DFT results

- VNbCN (P3m1, no. 156): PET-OMAD-S (machine-learned potential) cell volume per atom 9.8 Å3/atom
- Pb4Sn2Bi2O13 (Imm2, no. 44): optB88-vdW cell volume per atom 16.1 Å3/atom
- BaHgGeSe4 (Ama2, no. 40), +1.8% shear strain between [001] and [010]: LAK computed direct band gap 1.814 eV [measured: unstrained BaHgGeSe4 (Ama2): band gap 2.49 eV (powder)]
- Mo2N (I41/amd), -1% biaxial strain in the (001) plane: DFT-PBEsol cell volume per atom 11.7 Å3/atom [measured: unstrained Mo2N (I41/amd): volume 11.76 Å³/atom (diffraction)]
- In2GaAlAs4 (Cm, no. 8): DFT (r2SCAN) orientationally averaged effective hole mass (harmonic average) 0.115 mₑ
- Ba2GaVO6 (Fm-3m, no. 225): PBE+U lattice constant a 7.982 Å
- Sc4InN5 (R-3m), +0.8% biaxial strain in the (0001) plane: PET-MAD-S 1.6+D3(BJ) (machine-learned potential) strain energy 2.155 meV per atom, half-trace of the in-plane stress tensor (compression negative) 3.729 GPa
- InGaSSe (P3m1, no. 156), +3% biaxial strain in the (0001) plane: PBE+D3(BJ) strain energy 12.39 meV per atom, half-trace of the in-plane stress tensor (compression negative) 2.557 GPa
- PbCd3Se4 (Cm, no. 8), -2.4% biaxial strain in the (100) plane: PW91 computed electronic band gap 1.39 eV
- K3BiNb2O9 (P4mm, no. 99), +1.2% biaxial strain in the (001) plane: PET-OMAD-S (machine-learned potential) strain energy 4.286 meV per atom, half-trace of the in-plane stress tensor (compression negative) 4.144 GPa
- Zn2SnSiO6 (R3, no. 146), +1% biaxial strain in the (0001) plane: DFT-PBE cell volume per atom 10.8 Å3/atom
- Sr2PtO2S2 (Imm2, no. 44): DFT-PBE d_max from O to its first coordination shell 2.104 Å